1. NbP in I41md, -0.8% biaxial strain in the (001) plane: PET-OMAD-S (machine-learned potential) (remark: without LO-TO splitting) top zone-centre optical mode 380 cm^-1; vs measured: unstrained NbP (I41md): highest zone-centre phonon 391 cm⁻¹ (single crystal, Raman at room temperature)